DFT results

formula  symmetry  system  method  remark  result  observed
hexagonal Ga2S3  P61  -  SevenNet-l3i5 (machine-learned potential)  -  enthalpy of formation -0.67 eV/atom  Ga2S3 (Cc): formation enthalpy -516 kJ/mol (298 K, thermochemical tables)
GaNbO4  Pnc2  (110) surface, 8.5 Å film  LAK  -  computed band gap Eg 3.70 eV  -
TiNi2Cu(100) slab  Pmmn  4.2 Å thick film  r²SCAN+rVV10  -  WF 4.62 eV  -
Cs2Mg2Zn6As5P  Fmm2  -  DFT (LDA)  doubtful: it includes the strain energy of another functional's geometry  mixing energy relative to CsMgZn3As3 and CsMgZn3P3 in the Pmm2 structure -1.885 meV per atom  -
BaPd5Au7  Imm2  substitutional Pt impurity at the Pd site (PtPd) (next to 7 Au and 3 Pd), 10% Pt doping  DFT (LDA)  -  density of states within about 0.4 eV of the Fermi energy 0.501 states/eV per atom  -
CoAg  P3m1  Cu substituting for Ag (site 1 of 2), 1 in 18  DFT (r2SCAN)  -  density of states within about 0.4 eV of the Fermi energy 0.617 states/eV per atom; spin polarization near the Fermi level -59.32 %; total magnetization of the cell 33.48 μ_B; max. atomic spin moment ms 2.054 μ_B  -
YScCS  P63mc  (11-20) surface, 7.1 Å film  DFT (r2SCAN)  -  γ_surf 1.52 J/m²  -
PdCu8  I4/mmm  -  HISS  -  density of states within about 0.2 eV of the Fermi energy 0.201 states/eV per atom  -
Fe4Al3Si(110) slab  P4/mmm  9.9 Å thick film  DFT (LDA)  -  density of states within about 0.2 eV of the Fermi energy 0.993 states/eV per atom; spin polarization near the Fermi level -43.66 %; max. atomic spin moment ms 1.819 μ_B  -
rubidium tin trichloride (RbSnCl3)  Amm2  (010) surface plane, 15.2 Å thick film  PBEsol+D3  doubtful: the cells may differ in a second way, such as a distortion that only some of them made, so their differences needn't come from the stated change  computed Eg (direct) 2.178 eV  -
LaTaN2O  Pmc2_1  neutral vacant N site (VN) (4-fold site), 40-atom supercell  hybrid DFT (HSE06)  -  computed largest spacing between adjacent energy levels near the Fermi level 1.484 eV; computed E_LUMO − E_HOMO 0.000 eV  undoped LaTaN2O (perovskite): optical gap 2.0 eV (powder, from absorption onset wavelength, diffuse reflectance)
PdW15  R-3m  near configuration  DFT (r2SCAN)  doubtful  pair binding energy (negative = bound) -0.626 eV  -
CrB-type nickel monoboride  -  substitutional P impurity at the B site (PB), 1-in-12 replacement  r²SCAN-L  -  density of states within about 0.4 eV of the Fermi energy 0.375 states/eV per atom  -
Ca2PbSnO6  -  slab model of the (010) surface, thickness ≈ 12 Å, indices referred to the ordered cell, Se substituted for the outermost O  DFT (PBEsol)  -  average nearest-neighbor distance 2.127 angstrom; thickness between the outermost atoms 12.74 angstrom; minimum distance d_min from a substitution site to any atom in the rest of the slab 2.552 angstrom  -
Sc2Pd4Zn3  C2/m  -  DFT (PBEsol)  -  enthalpy of formation -0.72 eV/atom  -
Ca2PbBr6  -  neutral vacant Ca site (VCa) in a sheet, 27-atom supercell  hybrid DFT (HSE06)  -  ionization potential 7.69 eV  -